Simulation summary

rigid-ion Morse (force field) predicts that rutile SnO2 in P42/mnm (+1% biaxial strain in the (100) plane) has a cell volume per atom of 12 Å³ per atom. As measured, unstrained SnO2 (P42/mnm) has a volume of 11.91 Å³/atom (diffraction).
GFN1-xTB (tight binding) predicts that rhombohedral graphite (C) in R-3m has a cell volume per atom of 9 Å³ per atom. In experiments on it, the volume is 8.74 Å³/atom (diffraction).